Computed values

formula, space group, method, cell volume per atom [Å³/atom], measured
Tm3Ni6Cu2, Im-3m, r²SCAN, 14.7, -
monoclinic B37N35, Cm, r²SCAN, 9.4, -
Cu4Sc3GaO8, P63/mmc, r²SCAN, 12.3, -
CaNi9Rh3Ge2As5, Pm, r²SCAN, 13.9, -
cubic Sc3HfC3, I4132, LDA, 14.0, -
hexagonal CsK2Ba6Pt5Zn4GaC12, P-6m2, r2SCAN+rVV10, 22.4, -
orthorhombic Ba3AuO4, Cmmm, r2SCAN+rVV10, 19.1, -
Ti4Co7Si4, P-43m, r²SCAN, 12.1, -
monoclinic K24Mo11O45, Pm, r²SCAN, 18.9, -
rhombohedral K5Bi4InSe2S8, R-3m, r2SCAN+rVV10, 26.8, -
GaAl7O12, R-3, r²SCAN, 8.6, -
tetragonal ScZrRhAg, P4/nmm, r²SCAN, 18.7, -
hexagonal NbReSi, P-62m, r²SCAN, 14.8, -
monoclinic K2PbSnI2Cl4, P21/c, r2SCAN+rVV10, 34.4, -
tetragonal Ag3Bi4AuCr16O56, I4, r²SCAN, 14.6, -
orthorhombic La2Pt, Pnma, r²SCAN, 30.8, -
orthorhombic Sr9As16Te9, Pmn21, r2SCAN+rVV10, 30.7, -
tetragonal Sc2CF, I41/amd, r²SCAN, 12.8, -
2H-VTe2, P63/mmc, r2SCAN+rVV10, 26.0, VTe2 (C2/m): volume 24.47 Å³/atom (diffraction)
orthorhombic BaGe2 (barium digermanide), Pnma, r²SCAN, 30.6, BaGe2 (I41/amd): volume 27.93 Å³/atom (diffraction)
monoclinic CsSc10Te12, P2/m, r²SCAN, 30.3, -
tetragonal YCoSi3, I4mm, r²SCAN, 15.5, -
LaCu4P2, R-3m, LDA, 14.4, -
Zr5B8Sb2, P-6m2, r²SCAN, 13.8, -
monoclinic PbGe7O16, P2, HSE06, 16.2, -
monoclinic Nb2VC2, C2/m, r²SCAN, 12.2, -
tetragonal Li2MgCl4, P4122, r2SCAN+rVV10, 19.8, -
tetragonal Mg2Ti7O2N7, I4/mmm, r2SCAN+rVV10, 9.4, -
MgCO3, R32, r2SCAN+rVV10, 9.6, "MgCO3 (R-3c): volume 9.31 Å³/atom (297 K, diffraction)"
tetragonal Ir9HgGa8, P4/nmm, r²SCAN, 14.3, -
rhombohedral B6Sb, R-3m, r²SCAN, 10.3, -
monoclinic NiGe(OH)6, P21, r2SCAN+U, 8.1, -